HSE06 gives fergusonite samarium niobate (remark: 4f levels left out) a theoretical bandgap of 5.30 eV. Experimentally, SmNbO4 (C2/c) has a band gap of 4.95 eV (monoclinic fergusonite, powder, UV-vis diffuse reflectance).
HSE06 gives orthorhombic AlSiP3 in Pnma a theoretical bandgap of 0.86 eV.
DD-RSH-CAM with spin-orbit coupling predicts that rhombohedral ZnAlSbTe in R3m has a theoretical bandgap of 2.04 eV.
r²SCAN+rVV10 gives cadmoselite (cadmium selenide) a theoretical bandgap of 1.07 eV. In the lab, it shows a band gap of 1.8 eV (295 K).
HSE06 predicts that hexagonal K3ScSi2O7 in P6_3/mmc has a theoretical bandgap of 5.27 eV.
HSE06 gives BiMoO4 in Pnna a theoretical bandgap of 0.25 eV.
HSE06 predicts that rhombohedral strontium titanium oxide (SrTiO3) in R3c has a theoretical bandgap of 3.66 eV. As measured, SrTiO3 (cubic perovskite) has a band gap of 3.25 eV (indirect).
an optimally tuned hybrid with spin-orbit coupling gives 2H delafossite copper gallium oxide a theoretical bandgap of 2.98 eV. In experiments on CuGaO2 (delafossite), the optical gap is 3.6 eV (direct absorption edge).